Calculated properties

PBEsol gives SrTiO3 (strontium titanium trioxide) in Amm2 (+1.5% uniaxial strain parallel to [001]) a calculated smallest direct gap of 2.376 eV. Experiment gives unstrained SrTiO3 (Pm-3m) a smallest direct gap of 3.85 eV (spectroscopic ellipsometry at room temperature).

PBE gives Al4P3As in R3m (applied [0001]–[11-20] shear of +3%) a calculated smallest direct gap of 2.114 eV.

HSE06@PBE predicts that Zr3HfO8 in Amm2 has a calculated smallest direct gap of 6.259 eV.

HSE06 predicts that TaScBa2O6 in P4/mmm (fixed Ba2AlTaO6 cell) has a calculated smallest direct gap of 2.329 eV. In the lab, unstrained TaScBa2O6 (Fm-3m) shows a band gap of 4.66 eV (powder, diffuse reflectance).